Calculated properties

According to GGA-PBE, the (11-20) surface of Be [P63/mmc] (13.6 Å film) has a work function φ of 3.89 eV. In the lab, Be (P63/mmc) shows a work function of 4.98 eV.

According to DFT-LDA, the (100) surface of PdNi4 [C2/m] (10.8 Å film) has a work function φ of 4.83 eV.

According to rev-vdW-DF2, a sheet of CrPI [R3m] (1 layer) (remark: doubtful) has a work function φ of 4.56 eV.

According to GGA-PBEsol, the (100) surface of Li4NiPdAs4 [C2/m] (12.6 Å film) has a work function φ of 3.37 eV.

At the GGA-PBE level, a rutile VO₂(100) slab [#136] (11.3 Å thick film) shows a work function φ of 5.60 eV. In experiments on VO2 (P21/c), the work function is 4.81 eV.

At the GGA-PBEsol level, a (001) film of MnAlGe (about 12 Å thick, with In for the outermost Al) shows a work function φ of 4.63 eV.

At the GGA-PBEsol level, the (010) surface of Ti2SiGe [C2/m] (5.4 Å film) shows a work function φ of 4.12 eV.

According to WC, a rhombohedral ordered PbS₀.₅Te₀.₅(112̄0) slab [#166] (6.5 Å thick film) has a work function φ of 4.33 eV.

According to GGA-PBE, a trigonal Te(0001) slab [#152] (9.9 Å thick film) has a work function φ of 4.58 eV. As measured, Te (A8, P3121) has a work function of 4.76 eV (photoelectric).

According to GGA-PBE, a monoclinic HfTi₅N₆(100) slab [#12] (19.4 Å thick film) has a work function φ of 2.90 eV.

According to GGA-PBEsol, a vanadium-for-Mo substitution in a sheet of MoSe₂ (V doping level: 8.33%) has a work function φ of 5.41 eV.

According to GGA-PBE, a hexagonal ordered Ta₀.₅Nb₀.₅C(112̄0) slab [#187] (5.5 Å thick film) has a work function φ of 3.85 eV.

At the GGA-PBE level, a hcp Ag(0001) slab (9.6 Å thick film) shows a work function φ of 4.45 eV. When Ag (Fm-3m) is measured, the work function is 4.3 eV (bulk).

At the GGA-PBE level, an orthorhombic TiPtSi(001) slab [#62] (11.1 Å thick film) shows a work function φ of 4.24 eV.

According to GGA-PBEsol, an isolated sheet of Sn₂Ge₂H has a work function φ of 4.53 eV.

At the GGA-PBEsol level, the (10-10) surface of AuS [P63mc] (13.2 Å film) shows a work function φ of 5.69 eV.